Simulation summary

[r²SCAN] Ca2PdNiZn (space group Imm2) (remark: without LO-TO splitting): highest zone-center phonon frequency = 214 cm-1
[r2SCAN+D3(BJ)] F1 Se1 Y1 (space group No. 187): volume = 18 Å³/atom; vs measured: F1 Se1 Y1 (Pnma): volume 21.28 Å³/atom (diffraction)
[SevenNet-0 (machine-learned potential)] ordered AlAs₀.₈Sb₀.₂ (space group No. 160): elastic constant C44 = 23.48 GPa, Poisson's ratio (Hill average) = 0.307, Vickers hardness (empirical estimate) = 4.185 GPa, longitudinal speed of sound in a polycrystal = 5.153 km/s, transverse speed of sound in a polycrystal = 2.722 km/s, elastic Debye temperature = 311.1 K
[r²SCAN] Al5 Ga2 P7 (space group No. 160): formation energy = -0.7 eV/atom
[EAM (force field)] Au9 Ni1 Pt2 (space group No. 12), +3% biaxial strain in the (001) plane: volume = 17 Å³/atom
[r²SCAN] Mg2 O4 Si1 (space group No. 36): lowest optical phonon at the zone centre (negative if imaginary) = 104.4 cm⁻¹, mean electronic relative permittivity = 3.085, long-wavelength refractive index (mean over directions) = 1.756; vs measured: Mg2 O4 Si1 (orthorhombic, Pnma): refractive index 1.65 (at 589 nm)
[LDA+U] ScMnCo4 (space group F-43m), on the lattice of YMnCo4: net magnetic moment = 1.4 μB/atom
[MACE-MPA-0 (machine-learned potential)] Al3 Co2 Ru1 (space group No. 123) (remark: without LO-TO splitting): highest zone-center phonon frequency = 351 cm-1